Simulation summary

According to PET-OMAD-S (machine-learned potential), Pb4C3Ge in P-4m2, tetragonal ((001) biaxial strain, ε = +3%) has a V/N of 21.7 Å³/atom. Experiment gives unstrained SiO2 (P3221) a volume of 12.54 Å³/atom (diffraction). According to non-SCC DFTB (tight binding), alpha-quartz SiO2 in P3221 (-1.2% uniaxial strain along [0001]) has a V/N of 12.2 Å³/atom. At the EAM (force field) level, Au3Al in Pm-3m, cubic shows a V/N of 17.0 Å³/atom. According to DFT-PBEsol, cubic YSn3 (uniaxially strained by -1.2% along [111]) has a V/N of 24.9 Å³/atom. At the DFT (LDA) level, CrSBr in Pmmn (at 6 GPa) shows a V/N of 18.2 Å³/atom. At the SevenNet-0 (machine-learned potential) level, Na2H2OTe in Pm shows a V/N of 19.0 Å³/atom. According to DFT-PBEsol, InGa3P4 in Cm, monoclinic ((100) biaxial strain, ε = +3.6%) has a V/N of 22.5 Å³/atom. Measurements on BaTiO3 (Amm2) find a volume of 12.87 Å³/atom (diffraction). According to PW91, orthorhombic perovskite BTO has a V/N of 13.3 Å³/atom. According to GFN1-xTB (tight binding), GaInAs2 in P3m1, trigonal has a V/N of 25.2 Å³/atom. At the PBE+D3(BJ) level, SnHfS2Se2 in P2/m, monoclinic shows a V/N of 23.6 Å³/atom. At the MACE-MPA-0 (machine-learned potential) level, HfNb5CN5 in P3m1, trigonal shows a V/N of 11.2 Å³/atom. According to rev-vdW-DF2, Sn2AsBr in Amm2, orthorhombic (uniaxially strained by -1.5% along [100]) has a V/N of 27.6 Å³/atom. According to DFT-PBE, TaNbC in P3m1, trigonal (uniaxially strained by +3% along [0001]) has a V/N of 14.3 Å³/atom. According to DFT (r2SCAN), Ti2GeSi3 in C222, orthorhombic has a V/N of 14.4 Å³/atom. At the DFT-PBE level, InAl3P2As2 in Pmm2, orthorhombic shows a V/N of 23.5 Å³/atom. At the PBE+D3(BJ) level, Ga2TeSe in R3m, rhombohedral shows a V/N of 27.2 Å³/atom. At the PET-MAD-S 1.6 (machine-learned potential) level, Cs2PNO6 in Pm, monoclinic (remark: doubtful: it relaxed to a cell whose proportions differ from the given one's by over 8%) shows a V/N of 21.6 Å³/atom. According to DFT-PBE, ZrPbS in P4/nmm, tetragonal has a V/N of 22.7 Å³/atom. Experiment gives unstrained SrCaSi (Pnma) a volume of 30.63 Å³/atom (diffraction). At the DFT-PBEsol level, SrCaSi in Pnma (-1% biaxial strain in the (001) plane) shows a V/N of 29.0 Å³/atom. According to CHGNet 0.3.0 (machine-learned potential), La2NiTiO6 in Fm-3m, cubic (remark: not the ground state) has a V/N of 12.2 Å³/atom. Measurements on Ag (P63/mmc) find a volume of 17.81 Å³/atom (diffraction). At the EAM (force field) level, hcp elemental silver in P63/mmc, hexagonal (relaxed from hcp) shows a V/N of 17.2 Å³/atom. At the PET-OMAD-S (machine-learned potential) level, Tl9Sb2AsS9 in P3m1, trigonal shows a V/N of 26.3 Å³/atom. At the DFT-PBEsol level, Ge3S2Se in P-3m1, trigonal shows a V/N of 19.8 Å³/atom. According to DFT-PBEsol, Pb2SnTiO6 in P4mm, tetragonal has a V/N of 13.2 Å³/atom. According to CHGNet 0.3.0 (machine-learned potential), RbNbF3 in Pm-3m (+2.4% uniaxial strain along [110]) has a V/N of 17.5 Å³/atom. At the GFN1-xTB (tight binding) level, Sn3Si7 in R3m, rhombohedral ((0001) biaxial strain, ε = -3%) shows a V/N of 24.1 Å³/atom. At the DFT-PBE level, CoNiSi2 in Pmc21 (at 12 GPa) shows a V/N of 11.3 Å³/atom. Measurements on unstrained NiS (P63/mmc) find a volume of 13.71 Å³/atom (300 K, diffraction). At the DFT (LDA) level, α-nickel monosulfide ((0001) biaxial strain, ε = +2%) shows a V/N of 12.7 Å³/atom. According to DFT-PBEsol, Ga3AlP3As in R3m, rhombohedral ((0001) biaxial strain, ε = +2%) has a V/N of 21.4 Å³/atom. In the lab, Au (Fm-3m) shows a volume of 16.96 Å³/atom (diffraction). At the r2SCAN+SOC level, gold in Fm-3m, cubic shows a V/N of 17.4 Å³/atom. According to DFT (r2SCAN), Hf5NbC6 in C2/m, monoclinic ((001) biaxial strain, ε = +2.4%) has a V/N of 12.6 Å³/atom. At the DFT-PBE level, alpha-zinc orthovanadate ((100) biaxial strain, ε = +2.4%) shows a V/N of 11.9 Å³/atom.